At the TM level, 2H-WTe2 (at 4 GPa) shows a calculated band gap Eg of 0.68 eV. In the lab, WTe2 (1T', 6-layer polytype) shows a band gap of 0.06 eV (quantum spin Hall monolayer on bilayer graphene/6H-SiC, scanning tunneling spectroscopy).
According to r²SCAN+SOC, hexagonal Ti5Ta (space group P-62m) (+2.4% uniaxial strain along [0001]) has a calculated band gap Eg of 0.00 eV.
At the DFT-HSE06 level, trigonal NbSn4S8Se2 (space group P3m1) (+4.5% shear strain between [11-20] and [0001]) shows a calculated band gap Eg of 0.00 eV.
At the SCAN level, SrAuNiBiSb (space group P4/nmm) shows a calculated band gap Eg of 0.00 eV.
At the HISS level, trigonal Ni7PtSn8 (space group P-3m1) (-0.75% uniaxial strain along [1-100]) shows a calculated band gap Eg of 0.00 eV.
At the DFT-HSE06 level, Ba2SrZr3O9 (space group Pm) (on the lattice of Ba2SrTi3O9) shows a calculated band gap Eg of 5.14 eV.
According to DFT-HSE06, orthorhombic Ag3AsS4 (space group Pmn2_1) (at 1.5 GPa) has a calculated band gap Eg of 1.76 eV.
According to GW (G0W0 from PBEsol), SnGeSe2 (space group Pmn21) (+1% uniaxial strain along [100], other dimensions held) has a calculated band gap Eg of 0.89 eV.
According to DFT-HSE06, orthorhombic Sc5TiZn6 (space group Immm) has a calculated band gap Eg of 0.00 eV.
At the DFT (LDA) level, NiAu5Ga2Bi2 (space group P3m1) shows a calculated band gap Eg of 0.00 eV.
According to HSE06+D3(BJ), WMoS4 (space group Cm) has a calculated band gap Eg of 1.46 eV. When WMoS4 (alloy, P63/mmc) is measured, the band gap is 1.4 eV (photoluminescence at ambient conditions).
At the MGGAC level, cubic CS2 (space group Pa-3) shows a calculated band gap Eg of 3.72 eV.
According to r²SCAN0, trigonal In3Al2BP6 (space group P3m1) (at 6 GPa) has a calculated band gap Eg of 1.45 eV.
At the MS-B86bl level, trigonal RuNiAl (space group P3m1) (on the lattice of CoNiAl) shows a calculated band gap Eg of 0.00 eV.
At the PBEsol+DMFT level, HfTa2Fe3 (space group P4/mmm) shows a calculated band gap Eg of 0.00 eV.
According to DFT-HSE06, cinnabar-type HgSe (space group P3_221) (at 1 GPa) has a calculated band gap Eg of 1.30 eV. In experiments on HgSe (F-43m) at ambient pressure, the band gap is 0.0 eV (zero-gap material).
At the r²SCAN+D3(BJ) level, monoclinic C8H8N2Se2 (space group C2/c) (at 3 GPa) shows a calculated band gap Eg of 0.91 eV.
According to mTASK, Be2Zn3S5 (space group R3m) (on the lattice of Be2Zn3Se5) has a calculated band gap Eg of 4.03 eV.
According to WC, tetragonal Ba2Fe2O5 (space group P4/mmm) (remark: not the ground state) has a calculated band gap Eg of 0.00 eV.
According to DFT-r2SCAN, monoclinic Co3AuIn5Sn3 (space group Cm) has a calculated band gap Eg of 0.00 eV.
At the r²SCAN+D3(BJ) level, monoclinic C2H12N12O4 (space group C2/c) (at 1 GPa) shows a calculated band gap Eg of 2.25 eV.
At the DFT-HSE06 level, tetragonal MgHgPb2As4 (space group I-4) (on the lattice of MgHgSn2As4) shows a calculated band gap Eg of 0.00 eV.
At the DFT-HSE06 level, NaHg2InS4 (space group Cm) (on the lattice of AgHg2InS4) shows a calculated band gap Eg of 1.48 eV.
At the PBEsol+D3 level, trigonal Ga3B3As4P2 (space group P3m1) shows a calculated band gap Eg of 0.21 eV.